crystal  symmetry  case  method  remark  result  experiment
orthorhombic HgPbSTe  Pmm2  same cell size and shape as CdHgSTe  PBEsol+D3(BJ)  -  theoretical minimum direct band gap 0.790 eV  -
MgLi2SiSe4  I-42m  -  HISS+SOC  -  CBM effective mass 0.26 m_e  -
ZnIn2GeN4  Pm  -  DFT (r2SCAN)  -  ΔEf -0.10 eV/atom  -
In3Te4  R-3m  +1.5% uniaxial strain along [1-100], other dimensions held  HISS+SOC  -  theoretical bandgap 0.00 eV  -
tetragonal BiMoSb  I4/mmm  pressure: 1 GPa  DFT-LDA  -  mean atomic volume 24.0 Å^3/atom  -
trigonal molybdenum nitride (Mo₂N)  P3̄1m  -  TM  -  mean atomic volume 12.2 Å^3/atom  Mo2N (I41/amd): volume = 11.76 Å³/atom (diffraction)
rhombohedral intermetallic Pt₂Ag₃  R3̄m  -  PET-OMat-S (machine-learned potential)  -  ΔEf -0.05 eV/atom  -
trigonal As₃Ga₄In₂P₃  P3m1  -  hybrid DFT (HSE06)  -  theoretical minimum direct band gap 0.935 eV; hole eff. mass (directional harmonic avg.) 0.216 m_e  -
LuAlO3  R-3c  -  DFT (PBEsol)  -  density 8.405 g/cc; ⟨dNN⟩ 1.944 Å; lattice constant a 5.231 Å; lattice parameter c 12.50 Å; mean bond length between the Lu site and its 12 nearest neighbours 2.613 Å  LuAlO3 (perovskite, Pnma): density = 8.34 g/cm³ (single crystal)
monoclinic intermetallic TiW₃  P2/m  -  hybrid DFT (HSE06)  doubtful: it includes the strain energy of another functional's geometry  ΔEf -0.03 eV/atom  -
monoclinic silver manganese aluminum telluride (AgMnAlTe₃)  Cm  -  DFT (PBEsol)  not the ground state  elastic Debye temperature θD 174.3 K  -
rhombohedral Hg₂STe₄Zn₃  R3m  same cell size and shape as Cd₂Zn₃STe₄  DFT (r2SCAN)  doubtful: differences from other cells or methods may come from unequal k-meshes, smearings or other settings; without LO-TO splitting  highest-frequency Γ mode without LO–TO splitting 303 1/cm  -
L1₂-ordered AgPd₃  -  -2.25% biaxial strain parallel to (001), zero out-of-plane strain  MACE-MPA-0 (machine-learned potential)  without LO-TO splitting  highest-frequency Γ mode without LO–TO splitting 203 1/cm  -
tetragonal intermetallic VAgAl₂  P4/mmm  -  r²SCAN+D3(BJ)-ATM  doubtful  average Fermi velocity 4.115 10⁵ m/s  -
cubic Li₃PSe₄  P4̄3m  -  SevenNet-0 (machine-learned potential)  -  longitudinal acoustic velocity (polycrystalline average) 2.214 km/s; transverse elastic wave velocity in the polycrystal 1.169 km/s; elastic Debye temperature θD 123.3 K  -
NbRuIr  P63/mmc  -  MS-PBEl  -  mean atomic volume 15.2 Å^3/atom  -
monoclinic SeSnTeZn  Pm  -  hybrid DFT (HSE06)  -  K0 18 GPa  -
monoclinic AuBrCl  P2₁/m  -  r²SCAN+D3(BJ)  -  lowest zone-center optical phonon frequency (negative if imaginary) 16.13 1/cm  -
monoclinic tantalum aluminum carbide (Ta₂AlC)  Cm  -  PET-MAD-S 1.6 (machine-learned potential)  -  frequency of the highest optical mode at Γ in the computed cell 654.3 1/cm  -
monoclinic lanthanum lutetium bismuth oxide (La₃Lu₃Bi₂O₆)  Cm  -  hybrid DFT (HSE06)  -  mean atomic volume 20.0 Å^3/atom  -
MgCd3Hg2S6  P3m1  -  hybrid DFT (HSE06)  -  theoretical bandgap 1.36 eV  -
tetragonal Ba₂CP₂Sc₂  I4/mmm  same cell size and shape as Ba₂Sc₂P₂O  DFT (r2SCAN)  -  density of electronic states g(E) within roughly 0.2 eV on either side of the Fermi level 0.259 states/eV per atom  -
trigonal BiMnO₆Sb  P312  -  PET-OMat-S (machine-learned potential)  -  Hill shear modulus 45.18 GPa; Hill Young's modulus EH 117.8 GPa; frequency of the highest optical mode at Γ in the computed cell 589.6 1/cm; ν_VRH 0.304; longitudinal acoustic velocity (polycrystalline average) 4.918 km/s; transverse elastic wave velocity in the polycrystal 2.610 km/s  -
H  Pa-3  -  vdW-DF  -  mean atomic volume 11.9 Å^3/atom  -